DFT results

r2SCAN run on Fe5Co4 (I4/mmm, tetragonal) finished: incompressibility = 199 GPa
r2SCAN run on MnB (Cmcm) finished: incompressibility = 254 GPa
r²SCAN+rVV10 run on Sc6Sb5Te (C2/m) finished: incompressibility = 73 GPa
r²SCAN+rVV10 run on Tl2Hg5Te8 (I-4m2, tetragonal) finished: incompressibility = 33 GPa
r2SCAN run on SrGe2 (Pnma) finished: incompressibility = 36 GPa
r2SCAN run on perovskite KZnF3 (Pm-3m, cubic) finished: incompressibility = 85 GPa [experimental value: bulk modulus = 79.97 GPa (cubic perovskite, 295 K, adiabatic, from single-crystal elastic constants, ultrasonic pulse)]
r2SCAN run on PtGaGe (F-43m, cubic) finished: incompressibility = 133 GPa
r²SCAN+rVV10 run on HgGa4As4Se (R3m) finished: incompressibility = 70 GPa
r2SCAN run on Ba4TiO6 (R-3c, rhombohedral) finished: incompressibility = 84 GPa
r²SCAN+rVV10 run on Ag2CdSnSe3S (Pc) finished: incompressibility = 50 GPa
r²SCAN+U run on alpha-quartz-type FePO4 (P3121, trigonal) finished: incompressibility = 26 GPa [experimental value: bulk modulus = 24.2 GPa (high-pressure neutron powder diffraction)]
r2SCAN run on ScPdGe (P-62m, hexagonal) finished: incompressibility = 132 GPa
PBEsol run on Sc2CoIn (P4/mmm, tetragonal) finished: incompressibility = 92 GPa
r²SCAN+rVV10 run on MgNi2Sb (Fm-3m) finished: incompressibility = 133 GPa
r2SCAN run on TmIr2P2 (P4/nmm, tetragonal) finished: incompressibility = 208 GPa
r2SCAN run on BiNiO(AsO4) (P-1, triclinic) finished: incompressibility = 78 GPa
r²SCAN+rVV10 run on CaLa2Te4 (I-42d) finished: incompressibility = 49 GPa
r2SCAN run on MgAu4In (Cmmm, orthorhombic) finished: incompressibility = 111 GPa
r2SCAN run on LiScO2 (R-3m, rhombohedral) finished: incompressibility = 117 GPa
r²SCAN+U run on CdMnSnO4 (P4122, tetragonal) finished: incompressibility = 143 GPa
r²SCAN+D4 run on AlSiTe3 (P-31m, trigonal) finished: incompressibility = 28 GPa
r²SCAN+rVV10 run on BiInTa2O8 (P2/c) finished: incompressibility = 168 GPa
r²SCAN+rVV10 run on SrBiSe2F (P21/m, monoclinic) finished: incompressibility = 45 GPa
r²SCAN+rVV10 run on Sc3GaO (Pm-3m) finished: incompressibility = 115 GPa
r²SCAN+U run on V4O9 (Pnma, orthorhombic) finished: incompressibility = 116 GPa
r2SCAN run on GeSi7O16 (Immm) finished: incompressibility = 302 GPa
r2SCAN run on Fe2AsP (Pmc21, orthorhombic) finished: incompressibility = 120 GPa
r²SCAN+rVV10 run on orthorhombic SiP finished: incompressibility = 36 GPa
PBEsol run on LaAu3In4 (P4/mmm, tetragonal) finished: incompressibility = 87 GPa
r2SCAN run on Sb3Te2 (P-3m1, trigonal) finished: incompressibility = 26 GPa
r2SCAN run on Zr4InN (P2/m, monoclinic) finished: incompressibility = 122 GPa
r2SCAN run on eta6-Cu5Sn4 (C2) finished: incompressibility = 95 GPa